{"formula": "Cs2LiGaCl6", "sg": "P4/mmm", "xc": "SevenNet-l3i5 (machine-learned potential)", "wavenumber of the lowest-lying optical phonon at the Brillouin zone centre (negative if imaginary) [cm^-1]": -150.9}
{"formula": "iron yttrium silicide (Fe2YSi2)", "sg": "I4/mmm, no. 139", "xc": "WC+SOC", "calculated Eg [eV]": 0.0}
{"formula": "wurtzite InP", "sg": "P63mc, no. 186", "case": "-0.8% uniaxial strain along [1-100]", "xc": "SevenNet-l3i5 (machine-learned potential)", "strain energy [meV/atom]": 0.499, "stress along the uniaxial loading direction (positive for tension) [GPa]": -0.766}
{"formula": "In3Ga5Se6S2", "sg": "P3m1", "case": "+2% biaxial strain in the (0001) plane, other dimensions held", "xc": "r2SCAN+D3(BJ)", "orientationally averaged effective hole mass (harmonic average) [m_e]": 0.329, "strain energy [meV/atom]": 6.869, "mean biaxial stress (tension positive) [GPa]": 2.158}
{"formula": "palladium nickel germanide (PdNi3Ge4)", "sg": "Pm, no. 6", "case": "-1.5% uniaxial strain along [001]", "xc": "DFT-PBEsol", "cell volume per atom [Å³ per atom]": 14}
{"formula": "tantalum cobalt nickel silicide (TaCo4Ni3Si4)", "sg": "Pm, no. 6", "xc": "PET-OMat-S (machine-learned potential)", "wavenumber of the lowest-lying optical phonon at the Brillouin zone centre (negative if imaginary) [cm^-1]": 65.27}
{"formula": "intermetallic CoAgCuPd", "sg": "P3m1, no. 156", "case": "+0.8% biaxial strain in the (0001) plane", "xc": "EAM (force field)", "strain energy [meV/atom]": 1.010, "mean biaxial stress (tension positive) [GPa]": 1.264}
{"formula": "titanium germanide (TiGe2)", "sg": "I4/mmm, no. 139", "xc": "optB88-vdW", "cell volume per atom [Å³ per atom]": 17, "measured": "TiGe2 (Fddd): volume = 15.97 Å³/atom (diffraction)"}
{"formula": "yttrium scandium gallium nitride (YSc3GaN5)", "sg": "R3m, no. 160", "xc": "DFT-PBEsol", "ΔHf [eV atom⁻¹]": -1.6}
{"formula": "magnesium tin nitride (MgSnN2)", "sg": "P3m1, no. 156", "case": "-0.8% biaxial strain in the (11-20) plane", "xc": "WC", "cell volume per atom [Å³ per atom]": 14}
{"formula": "intermetallic TiNb", "sg": "R-3m, no. 166", "xc": "PET-OMat-S (machine-learned potential)", "ΔE relative to P3m1 [meV/atom]": 8.67}
{"formula": "intermetallic YPtBi", "sg": "F-43m, no. 216", "case": "-4.5% biaxial strain in the (111) plane, other dimensions held", "xc": "DFT-PBEsol", "remark": "without LO-TO splitting", "highest optical phonon frequency at Γ [cm^-1]": 197}
{"formula": "gallium aluminum oxide (GaAlO3)", "sg": "R-3, no. 148", "case": "+0.8% biaxial strain in the (0001) plane", "xc": "PBEsol+D3", "cell volume per atom [Å³ per atom]": 9}
{"formula": "ordered Si0.875Ge0.125", "sg": "P-43m, no. 215", "case": "-1.2% biaxial strain in the (001) plane", "xc": "DFT-PBEsol", "strain energy [meV/atom]": 3.068, "mean biaxial stress (tension positive) [GPa]": -2.031}
{"formula": "low cristobalite (SiO2)", "case": "+0.75% biaxial strain in the (001) plane", "xc": "DFT-PBEsol", "wavenumber of the lowest-lying optical phonon at the Brillouin zone centre (negative if imaginary) [cm^-1]": 38.70, "⟨ε∞⟩": 2.232, "polarization-averaged long-wavelength refractive index": 1.494, "birefringence (ne − no)": -0.005, "measured": "unstrained SiO2 (P41212): electronic permittivity = 2.2 (along c); unstrained SiO2 (keatite, P41212): refractive index = 1.52 (at 589 nm, mean index); unstrained SiO2 (α-cristobalite, P41212): size of the birefringence = 0.003 (at 589 nm, approximate value)"}
{"formula": "GeCrTe3", "case": "2D sheet", "xc": "DFT-PBEsol", "magnetic moment per atom [μB per atom]": 0.6}